First-principles data

* MgBe5S2Te4 (P3m1), ε_[0001] = +1.5%, uniaxial: HSE06 softest optical mode frequency at q = 0 (negative if unstable) 33.77 cm-1
* corundum-type Ga2O3, +4.5% strain along the [1-100] axis, no transverse cell relaxation: r²SCAN softest optical mode frequency at q = 0 (negative if unstable) 138.9 cm-1, direction-averaged optical dielectric constant 4.168, long-wavelength index of refraction (isotropic average) 2.042; vs lab value: Ga2O3 (R-3c): refractive index 2.01 (film, 269 nm, at 633 nm, spectroscopic ellipsometry); unstrained Ga2O3 (α, corundum, R-3c): electronic permittivity 3.69
* CdZnTe2 (R3m): r²SCAN softest optical mode frequency at q = 0 (negative if unstable) 25.30 cm-1
* gamma-TaNO, ε_[001] = -4.5%, uniaxial: r²SCAN softest optical mode frequency at q = 0 (negative if unstable) 47.68 cm-1, direction-averaged optical dielectric constant 6.803, long-wavelength index of refraction (isotropic average) 2.608
* Hg2SeTe (R3m): rVV10 softest optical mode frequency at q = 0 (negative if unstable) -41.32 cm-1
* trigonal silver fulminate (AgNCO): PBEsol softest optical mode frequency at q = 0 (negative if unstable) 20.42 cm-1, direction-averaged optical dielectric constant 3.801, long-wavelength index of refraction (isotropic average) 1.950, Δn (ne − no) 0.355
* Nb-Co-Cu compound NbCo2Cu (Fm-3m): PBEsol softest optical mode frequency at q = 0 (negative if unstable) 210.0 cm-1
* TiSiC2 (P6_3mc): PBEsol softest optical mode frequency at q = 0 (negative if unstable) 102.8 cm-1
* Ca4B2O6BrCl (P3m1): MACE-MPA-0+D3(BJ) (machine-learned potential) softest optical mode frequency at q = 0 (negative if unstable) -121.0 cm-1
* magnesium aluminum nitride (Mg6Al2N) (Fm-3m): PET-OMAD-S (machine-learned potential) softest optical mode frequency at q = 0 (negative if unstable) 111.2 cm-1
* CaGeF6 (R-3): HSE06 softest optical mode frequency at q = 0 (negative if unstable) 38.29 cm-1
* Fe-Ru-Ga compound Fe2RuGa3 (P4/mmm): PBEsol softest optical mode frequency at q = 0 (negative if unstable) 108.8 cm-1
* ICl3 (P-1), P = 6 GPa: r2SCAN+D3(BJ) softest optical mode frequency at q = 0 (negative if unstable) 65.55 cm-1
* 3R-MoSe2, ε_[11-20] = -2%, uniaxial: r2SCAN+D3(BJ) softest optical mode frequency at q = 0 (negative if unstable) 171.1 cm-1
* RhAsTe (Pca21): PET-MAD-S 1.6 (machine-learned potential) softest optical mode frequency at q = 0 (negative if unstable) 103.4 cm-1, lattice thermal conductivity at 300 K, averaged over x, y and z 17.71 W m-1 K-1, orientation-averaged phonon thermal conductivity at 300 K for isotopically pure material 18.37 W m-1 K-1
* Pb4Cd2S3Se3 (C2/m), +2.25% strain along the [010] axis, no transverse cell relaxation: PET-OMat-S (machine-learned potential) softest optical mode frequency at q = 0 (negative if unstable) -48.10 cm-1